Simulation summary

* Ba2CdAs2 (#36): PBE0 volume 32.8 Å³/atom [experiment: volume = 32.18 Å³/atom (150 K, diffraction)]
* MnPb (P213): DFT (r2SCAN) volume 22.3 Å³/atom
* GeSi3O8 (#10): BLYP volume 8.8 Å³/atom
* Mn3FeRu2Ni3Ga3 (#44): DFT-PBEsol volume 12.1 Å³/atom
* CdPbO3 (#148): SevenNet-0 (machine-learned potential) volume 14.7 Å³/atom
* CrHfAs2 (#164): HSEsol volume 18.0 Å³/atom
* CuZn2AlS4 (I-4): DFT-PBEsol volume 18.6 Å³/atom
* La2NiZn (#38): MS0 volume 24.9 Å³/atom
* K3ScCl6 (#148): DFT (r2SCAN) volume 30.4 Å³/atom
* Fe2RuAl3 (#123): DFT-PBEsol volume 12.1 Å³/atom
* CdGeO3 (#167): BEEF-vdW volume 10.9 Å³/atom [experiment: CdGeO3 (C2/c): volume = 13.41 Å³/atom (diffraction)]
* Ba2LiAuO4 (#123): DFT-PBEsol volume 15.6 Å³/atom